[SevenNet-0 (machine-learned potential)] rhombohedral InScN2 (space group R-3m): volume = 12.2 Å³ per atom
[PET-OMAD-S (machine-learned potential)] hexagonal NiHI (space group P6_3/mmc), uniaxial strain ε = -1.5% along [0001]: volume = 16.7 Å³ per atom
[PBE+D3(BJ)] GaSe (space group P-6m2): volume = 24.6 Å³ per atom [expt.: volume = 24.14 Å³/atom (diffraction)]
[r²SCAN] tetragonal ThAs2: volume = 24.2 Å³ per atom [expt.: volume = 23.86 Å³/atom (diffraction)]
[SevenNet-0 (machine-learned potential)] monoclinic InAuO3 (space group C2/c): volume = 14.2 Å³ per atom
[PBE+D3] trigonal SnGeSi2O8 (space group P3), biaxially strained by +2.4% in the (0001) plane: volume = 18.5 Å³ per atom
[MACE-MPA-0 (machine-learned potential)] monoclinic NiPdRu2Si4 (space group Pm): volume = 13.7 Å³ per atom
[WC] monoclinic AgO (space group P2_1/c) (remark: doubtful): volume = 12.9 Å³ per atom [expt.: volume = 13.25 Å³/atom (diffraction)]